Crystal & Symmetry & Case & Functional & Result & lab value \\
\hline
MoN (molybdenum nitride) & P6$_3$/mmc & under an applied pressure of 1.5 GPa & HSE & theoretical VBM–CBM gap 0.00 eV & MoN (P63mc) at ambient pressure: band gap 0 eV (a metal, no gap) \\
CdZn$_3$S$_4$ (cadmium zinc sulfide) & Amm2 & ε$_{biax}$ = +0.8% in the (001) plane & r²SCAN & atomic volume 21.1 Å³/atom & - \\
AlB$_4$N$_4$P & R3m & - & r²SCAN & atomic volume 7.9 Å³/atom & - \\
KGaSe$_2$ (potassium gallium selenide) & I4/mcm & - & HISS & lowest optical phonon frequency at Γ (imaginary shown as negative) 80.73 cm^-1 & - \\
BiCl₆Li₂Rb & R3̄, no. 148 & - & HSE & theoretical VBM–CBM gap 4.77 eV & - \\
Zn$_2$HfO$_4$ (zinc hafnium oxide) & C2/m & ε$_{biax}$ = -0.5% in the (010) plane & HSE & theoretical VBM–CBM gap 4.57 eV & - \\
IrPt$_4$ intermetallic & I4/m & -1% uniaxial strain parallel to [110] & MACE-MPA-0 (machine-learned potential) & lowest optical phonon frequency at Γ (imaginary shown as negative) 88.14 cm^-1 & - \\
Mn$_2$FeGe (manganese iron germanide) & F-43m & - & HSE & net magnetization 2.81 μB per atom & - \\
L12 Ni3Sn & Pm-3m & - & GGA-PBEsol & ω$_{max}$(Γ) of the simulation cell 278.7 cm^-1; polycrystalline Poisson's ratio ν (Hill average) 0.298; longitudinal wave speed c$_L$ in a polycrystal 5.590 km s⁻¹; transverse sound velocity v$_t$ of the polycrystalline aggregate 3.000 km s⁻¹; elastic-constant Debye temperature T$_D$ 430.5 K & - \\
ScAlN$_2$ (scandium aluminum nitride) & R3m & - & HSE & theoretical VBM–CBM gap 3.94 eV & - \\
MgBeSn$_2$P$_4$ (magnesium beryllium tin phosphide) & I-4 & - & r²SCAN & orientationally averaged effective hole mass (harmonic average) 0.280 m0 & - \\
NbW4VC6 & P-6m2 & - & AM05 & atomic volume 10.2 Å³/atom & - \\